Crystal  Space group  System  Functional  Remark  Net magnetic moment [μB/atom]  observed
Al2Co5Ti3  No. 123  +1.2% biaxial strain parallel to (001)  WC  doubtful  0.20  -
NiLaO6Cl  No. 149  -  mBEEF  not the ground state  0.22  -
D03 Mn3Ge  -  -  r2SCAN  -  1.79  Mn3Ge (D0_22, I4/mmm): saturation moment per atom 0.23 μB (298 K, composition Mn3.4Ge)
MnRbCsCl4Br2  No. 119  in the unit cell of CsKMnCl4Br2  revTPSS  -  0.33  -
CoSr2Ge2O7  No. 113  -  r2SCAN  -  0.00  saturation moment per atom 0.275 μB (in a saturating field, along c, 1.4 K, pulsed-field magnetization)
Co2Ru3  No. 139  -  LDA  -  0.37  -
Sn3VS2Se6  No. 156  -  r²SCAN+rVV10  -  0.08  -
SmS2  No. 14  -  r²SCAN+D3(BJ)  -  1.72  -
Fe3Al  Fm-3m  +1.5% uniaxial strain along [110]  r2SCAN  doubtful: the cells may differ in a second way, such as a distortion that only some of them made, so their differences needn't come from the stated change  1.84  unstrained Fe3Al (Fm-3m): saturation moment per atom 1.3 μB
SrCu3Ge4O12  Im-3  +2% biaxial strain in the (001) plane  r2SCAN  -  0.15  -
Cu3Ni4  No. 139  -0.75% biaxial strain parallel to (001)  r2SCAN  -  0.33  -
TbPtC2  Amm2  -  mBEEF  -  1.44  -
ZnMn8Ta3  No. 156  -  PBEsol  -  0.05  -
CoTa  No. 166  -  r²SCAN+SOC  -  0.81  -
Al5NiCo  No. 160  -  r2SCAN  -  0.11  -
IrCo  Pm-3m  -  LDA  not the ground state  0.64  -